[revTPSS] HfZrCN (R3m): near-Fermi-level density of states (DOS, window half-width ≈ 0.2 eV) = 0.242 states/eV per atom, mean Fermi velocity ⟨v_F⟩ = 8.503 10⁵ m/s
[DFT (LDA)] manganese gallium nitride (Pm-3m): near-Fermi-level density of states (DOS, window half-width ≈ 0.2 eV) = 0.706 states/eV per atom, spin polarization near E_F = -12.14 %, max. atomic spin moment m_s = 0.874 μ_B; vs observed: ordered moment 2.34 μB (cubic, for Mn, 4.2 K)
[DFT (LDA)] Au₃AgIn (P3m1), (0001)-plane biaxial strain: -1%: near-Fermi-level density of states (DOS, window half-width ≈ 0.2 eV) = 0.327 states/eV per atom, strain energy = 2.319 meV/atom, mean biaxial stress (tension positive) = -1.946 GPa
[DFT-PBE] Mn₂SeTe (P-6m2), (0001)-plane biaxial strain: +0.8% (remark: doubtful): near-Fermi-level density of states (DOS, window half-width ≈ 0.2 eV) = 0.079 states/eV per atom
[DFT-PBEsol] Cu3Zn2 (R-3m), on the lattice of Ag3Zn2 (remark: doubtful): near-Fermi-level density of states (DOS, window half-width ≈ 0.2 eV) = 0.352 states/eV per atom
[DFT (LDA)] MgSn2Cd2S5 (Imm2), +0.8% biaxial strain in the (010) plane: near-Fermi-level density of states (DOS, window half-width ≈ 0.2 eV) = 0.136 states/eV per atom, strain energy = 1.359 meV/atom, mean biaxial stress (tension positive) = 1.297 GPa
[DFT (LDA)] V₂CO (R-3m): near-Fermi-level density of states (DOS, window half-width ≈ 0.2 eV) = 0.518 states/eV per atom, mean Fermi velocity ⟨v_F⟩ = 4.130 10⁵ m/s
[rVV10] TaWO₄ (P-6m2), (0001) biaxial strain, ε_∥ = +1.5%, ε_⊥ = 0: near-Fermi-level density of states (DOS, window half-width ≈ 0.2 eV) = 0.498 states/eV per atom, mean biaxial stress (tension positive) = 8.589 GPa
[DFT-r2SCAN] YAu₂ (I4/mmm): near-Fermi-level density of states (DOS, window half-width ≈ 0.2 eV) = 0.346 states/eV per atom, mean Fermi velocity ⟨v_F⟩ = 6.866 10⁵ m/s
[DFT-PBEsol] HfCoIr₂Si₄ (Pm): near-Fermi-level density of states (DOS, window half-width ≈ 0.2 eV) = 0.369 states/eV per atom
[DFT-PBE] Pb2NbZrO6 (P4/mmm), +1% biaxial strain in the (001) plane: near-Fermi-level density of states (DOS, window half-width ≈ 0.2 eV) = 0.378 states/eV per atom, strain energy = 2.833 meV/atom, mean biaxial stress (tension positive) = 2.929 GPa
[r2SCAN+rVV10+SOC] V₆BC₃ (Amm2): near-Fermi-level density of states (DOS, window half-width ≈ 0.2 eV) = 0.471 states/eV per atom
[rSCAN] Ta3W2N5 (Amm2): near-Fermi-level density of states (DOS, window half-width ≈ 0.2 eV) = 0.344 states/eV per atom
[WC] Ga₃AlPSb₃ (P3m1): near-Fermi-level density of states (DOS, window half-width ≈ 0.2 eV) = 0.060 states/eV per atom
[r2SCAN+rVV10] PtIrGe (F-43m): near-Fermi-level density of states (DOS, window half-width ≈ 0.2 eV) = 0.298 states/eV per atom, mean Fermi velocity ⟨v_F⟩ = 10.35 10⁵ m/s
[DFT-r2SCAN] IrCu3 (Pmm2): near-Fermi-level density of states (DOS, window half-width ≈ 0.2 eV) = 0.658 states/eV per atom, mean Fermi velocity ⟨v_F⟩ = 4.016 10⁵ m/s
[r2SCAN+D3(BJ)+SOC] aluminum antimonide (Cmcm): near-Fermi-level density of states (DOS, window half-width ≈ 0.2 eV) = 0.379 states/eV per atom
[DFT-PBE] CsLaAl₂Ge₂ (Pmm2), (001)-plane biaxial strain: +2.4%: near-Fermi-level density of states (DOS, window half-width ≈ 0.2 eV) = 0.584 states/eV per atom, mean biaxial stress (tension positive) = 1.834 GPa
[DFT-PBE] L10 NiFe, initial structure: P4/mmm: near-Fermi-level density of states (DOS, window half-width ≈ 0.2 eV) = 0.608 states/eV per atom, mean Fermi velocity ⟨v_F⟩ = 4.807 10⁵ m/s, spin polarization near E_F = -38.00 %, max. atomic spin moment m_s = 2.600 μ_B; vs observed: NiFe (alloy, Fm-3m): ordered moment 2.6 μB (for Fe, neutron diffuse scattering)
[DFT-PBE] Hf₂ZrTiN₄ (Cm), (001)-plane biaxial strain: +3%: near-Fermi-level density of states (DOS, window half-width ≈ 0.2 eV) = 0.372 states/eV per atom
[DFT-PBE] BVS₄ (Cmmm), at 15 GPa: near-Fermi-level density of states (DOS, window half-width ≈ 0.2 eV) = 0.460 states/eV per atom, max. atomic spin moment m_s = 0.000 μ_B
[PW91] Mn₆IrPd (P-6m2) (remark: doubtful): near-Fermi-level density of states (DOS, window half-width ≈ 0.2 eV) = 0.757 states/eV per atom
[DFT-PBE] TaNbSe8 (P422): near-Fermi-level density of states (DOS, window half-width ≈ 0.2 eV) = 0.259 states/eV per atom
[DFT (LDA)] Zr₃S₄ (Cmmm), (100)-plane biaxial strain: +3%: near-Fermi-level density of states (DOS, window half-width ≈ 0.2 eV) = 0.463 states/eV per atom, mean biaxial stress (tension positive) = 5.361 GPa
[DFT-PBE] L21 Ru₂FeSi, using the Ru₂GeSi cell parameters (remark: doubtful): near-Fermi-level density of states (DOS, window half-width ≈ 0.2 eV) = 0.638 states/eV per atom
[optB88-vdW] LaAu3SiAl (P2/m): near-Fermi-level density of states (DOS, window half-width ≈ 0.2 eV) = 0.393 states/eV per atom
[LAK] ScSn2BiO6 (Amm2): near-Fermi-level density of states (DOS, window half-width ≈ 0.2 eV) = 0.412 states/eV per atom
[DFT-PBEsol] MoCoGe (P-62m): near-Fermi-level density of states (DOS, window half-width ≈ 0.2 eV) = 1.073 states/eV per atom, spin polarization near E_F = -17.46 %, max. atomic spin moment m_s = 0.714 μ_B
[DFT-PBE] ZnAl₂ (P-3m1), (0001)-plane biaxial strain: -1%: near-Fermi-level density of states (DOS, window half-width ≈ 0.2 eV) = 0.353 states/eV per atom, mean Fermi velocity ⟨v_F⟩ = 12.68 10⁵ m/s, strain energy = 2.053 meV/atom, mean biaxial stress (tension positive) = -2.153 GPa
[PBEsol+SOC] Li₃In₂Bi₂ (C2/m): near-Fermi-level density of states (DOS, window half-width ≈ 0.2 eV) = 0.297 states/eV per atom
[SCAN] RuAl₃Cu₂ (P4mm), at 1.5 GPa: near-Fermi-level density of states (DOS, window half-width ≈ 0.2 eV) = 0.540 states/eV per atom
[DFT-PBEsol] WC-type molybdenum mononitride (P-6m2): near-Fermi-level density of states (DOS, window half-width ≈ 0.2 eV) = 0.529 states/eV per atom, mean Fermi velocity ⟨v_F⟩ = 6.441 10⁵ m/s